First-principles data

hybrid DFT (HSE06) gives AlTaO4 in C2/m a calculated direct gap Eg^dir of 6.12 eV and a calculated band gap including spin-orbit coupling of 5.78 eV.

DFT (r2SCAN) gives Hf6PtBi2 in P-62m a V/N of 21.9 Å³/atom.

DFT (LDA) predicts that rhombohedral Zr2AsTe2 in R-3m has a V/N of 24.3 Å³/atom.

the study of adsorption in HSE06+D4 (starting from r2SCAN's structures) gives the (10-10) surface plane of Nb2InC MAX phase an adsorption energy of oxygen from HSE06 with the D4 dispersion correction of -1.317 eV.

DFT (r2SCAN) gives monoclinic B2C18O4F12 in P21/c a V/N of 11.8 Å³/atom. In experiments on B2C18O4F12 (P21/c), the volume is 11.63 Å³/atom (291 K, diffraction).

r2SCAN+rVV10 gives monoclinic Y4C7 in P21/c a V/N of 14.4 Å³/atom.

DFT (r2SCAN) predicts that the (110) surface of FeB-type HfSi in Pnma (slab: large) has an Ead of H using r²SCAN of -0.44 eV.

HSE06 with spin-orbit coupling where it matters, averaged at 300 K, over all directions gives rock-salt SrPo an avg. mh* at the HSE06 level of 0.38 m₀.